Computed values

Formula	Theory	Average volume per atom [Å3/atom]	experiment
neodymium orthoferrite perovskite	revTPSS	12	volume = 11.82 Å³/atom (293 K, diffraction)
hydrophilite (calcium chloride)	vdW-DF-cx	27	volume = 28.09 Å³/atom (diffraction)